compound; space group; case; method; remark; result; observed
ThCr2Si2-type Zn2BaP2; -; Ga_Zn defect, 10% Ga; GGA-PBEsol; -; density of electronic states g(E) within roughly 0.4 eV on either side of the Fermi level 0.128 states/eV per atom; -
MoNbTi2N4; #164; neutral Mo_Nb defect, 32-atom cell; AM05; -; density of electronic states g(E) within roughly 0.4 eV on either side of the Fermi level 0.570 states/eV per atom; -
In6P5As; #21; Ge_P defect (site 1 of 3), 20% Ge; GGA-PBEsol; -; calculated highest occupied to lowest unoccupied eigenvalue gap 0.000 eV; -
Ga4Ba7As9; #59; neutral Ba_i defect, 40-atom cell; r²SCAN; -; density of electronic states g(E) within roughly 0.4 eV on either side of the Fermi level 0.130 states/eV per atom; -
NbMoSe2Te2; P3m1; Al substituting for Mo, 1 in 4; rev-vdW-DF2; -; density of electronic states g(E) within roughly 0.4 eV on either side of the Fermi level 0.598 states/eV per atom; -
Zn2MgO3; #119; neutral Mg_Zn defect, under -2.4% of biaxial strain in the (001) plane, 30-atom cell; HSEsol; -; "calculated max. energy gap near EF 3.245 eV; calculated highest occupied to lowest unoccupied eigenvalue gap 3.245 eV"; Zn2MgO3 (alloy, P63mc): band gap = 3.99 eV (film, optical transmission)
HfZrS3Te; Cm; sheet, 3 layers; rVV10; -; cleaving energy 0.37 J/m^2; -
CrAuS2; #166; neutral V_Cr defect, 32-atom cell; LAK; doubtful: the moment doesn't fit the electron count, so bands are partly filled on this k-mesh; "total magnetization of the cell 5.778 μ_B; maximum spin magnetic moment on a single atom 2.987 μ_B"; -
Ag2P2Te5S; C2; -; PET-OMat-S (machine-learned potential); doubtful: it relaxed to a cell whose proportions differ from the given one's by over 8%; "aggregate shear-wave velocity VS 1.044 km s⁻¹; elastic Debye temperature θD 114.2 K"; -
Ca4SeO3; #221; -; MACE-MPA-0 (machine-learned potential); -; enthalpy of formation -2.46 eV per atom; -
HfZrSi2; P21/m; -; GGA-PBE; -; "cell length a 5.286 Å; cell parameter along the b axis 3.798 Å; unit cell dimension c 6.961 Å; crystal density 7.745 g/cc; mean nearest-neighbour (NN) spacing 2.601 Å; angle β between the conventional lattice vectors a and c 90.16 degrees"; -
A15 Mo3Ga; Pm-3n; neutral Mo vacancy, 32-atom cell; GGA-PBE; -; "average outward relaxation of the first-neighbor shell around the defect -0.014 Å; largest atomic shift in the host crystal 0.089 Å"; -
beta-Si3N4(0001) slab; -; 7.3 Å film; GGA-PBEsol; -; calculated E_gap 1.90 eV; bulk Si3N4 (amorphous): band gap = 5.0 eV (approximate value)
In3AlP4; Cm; (010) surface, 8.3 Å film; GGA-PBE; -; calculated E_gap 1.47 eV; In3AlP4 (alloy, P63mc): band gap = 2.05 eV (nanostructure, 300 K, cathodoluminescence)
InGaSSe; -; Br substituting for S in a sheet, 1 in 9; SevenNet-l3i5 (machine-learned potential); -; ΔE_sub -0.18 eV; -
Ga3As2P; I-4m2; -; PET-OMAD-S (machine-learned potential); -; cell volume per atom 21.8 Å^3/atom; -
CdMg2O3; #139; neutral V_Cd defect, 30-atom cell; AM05; doubtful: the moment doesn't fit the electron count, so bands are partly filled on this k-mesh; "total magnetization of the cell 0.963 μ_B; maximum spin magnetic moment on a single atom 0.101 μ_B"; -
In2Ga2As3P; Fmm2; neutral As-on-P antisite, under -1% of biaxial strain in the (010) plane ({100} on the underlying tetragonal axes), 32-atom cell, from the pure elements; PET-OMat-S (machine-learned potential); -; E_f 0.16 eV; -
SnTiHf2S8; -; two-dimensional (2D) nanosheet; GGA-PBEsol; -; calculated E_gap 0.61 eV; -
Cu2AuAsSe4; #111; -; PET-OMat-S (machine-learned potential); -; "elastic stiffness constant C44 7.61 GPa; highest zone-center phonon frequency of the computed cell 194.7 cm-1"; -
CoFeB2; #31; -; GGA-PBEsol; -; "density of electronic states g(E) within roughly 0.2 eV on either side of the Fermi level 0.631 states/eV per atom; spin polarization near the Fermi level -68.16 %; maximum spin magnetic moment on a single atom 1.059 μ_B"; -
Ni4Pd3Pt2Fe3; #10; Co_Pt defect, 1 in 4; GGA-PBEsol; -; "density of electronic states g(E) within roughly 0.4 eV on either side of the Fermi level 0.867 states/eV per atom; spin polarization near the Fermi level -52.52 %; total magnetization of the cell 28.71 μ_B; maximum spin magnetic moment on a single atom 3.072 μ_B"; -
luzonite-type In0.25Ga0.75P; -; -; GLLB-SC; -; hole effective mass (harmonic mean over directions) 0.241 m_0; -
ordered Sn0.625Si0.375; #215; -; PET-OMAD-S (machine-learned potential); -; B0 51 GPa; -